Calculated properties

PBE gives rocksalt LiF a calculated direct band gap of 8.583 eV. In the lab, it shows a band gap of 14.2 eV (bulk).
rigid-ion Morse (force field) predicts that orthorhombic Ba$_{2}$SrTi$_{3}$O$_{9}$ (space group Amm2, orthorhombic) (-1% (001) biaxial strain) (remark: doubtful) has a volume of 12 Å³ per atom.
SevenNet-l3i5 (machine-learned potential) gives monoclinic MgCo$_{3}$O$_{4}$ (space group Pm, monoclinic) a min. optical phonon freq. at Γ (imag. as negative) of 99.99 cm⁻¹.
PBEsol predicts that monoclinic In$_{2}$HfGeO$_{7}$ (space group Cm, monoclinic) has a volume of 14 Å³ per atom.
PET-OMat-S (machine-learned potential) gives monoclinic ordered In$_{0.25}$Al$_{0.75}$N (space group Pm, monoclinic) (+1.5% (001) biaxial strain) a volume of 12 Å³ per atom.
PBEsol predicts that orthorhombic Sn$_{2}$SiGeO$_{8}$ (space group Imm2, orthorhombic) has an a-axis length of 6.440 Å, a cell length b of 6.469 Å, a unit-cell parameter c of 6.008 Å, a mass density of 6.184 g/cm³ and a mean distance to the closest neighbouring atom of 1.862 Å.
PBEsol predicts that orthorhombic RhAl$_{5}$ (space group Amm2, orthorhombic) (uniaxially strained by +3% along [010]) has a maximum distance from Al to its first-shell neighbors of 3.052 Å and a mean lateral strain ε$_{lat}$ of -0.657 %.
PBE gives hexagonal FeGe (space group P6/mmm, hexagonal) (ferromagnetic configuration) (remark: doubtful: it includes the strain energy of another functional's geometry) a formation energy per atom of -0.1 eV/atom.
GW (G0W0@PBE) predicts that wurtzite ZnO has a calculated VBM–CBM gap of 1.9 eV. Measurements on it find a band gap of 3.2 eV (bulk).
PBEsol gives hcp Li a N(E) within ~0.2 eV of E$_{F}$ of 0.489 states/eV per atom, an average Fermi velocity of 7.876 10⁵ m/s, a polarization-averaged intraband plasma energy of 6.515 eV, a Drude ħω_p (ab-plane component) of 6.436 eV, a c-axis Drude plasma frequency of 6.670 eV and a ρ × λ (directional average) of 9.662 10⁻¹⁶ Ω m². In the lab, Li (Im-3m) shows a plasma energy of 6.4 eV (Drude fit to optical data) and a plasma energy of 6.4 eV (by fitting optical data).
PBE gives orthorhombic Tm$_{2}$Ni$_{7}$AsP$_{3}$ (space group Pmn2$_{1}$, orthorhombic) a volume of 13 Å³ per atom.
PBE gives MgZnO2 (space group Pmn21) (-2% biaxial strain in the (001) plane) an electron effective mass m* of 0.26 m0.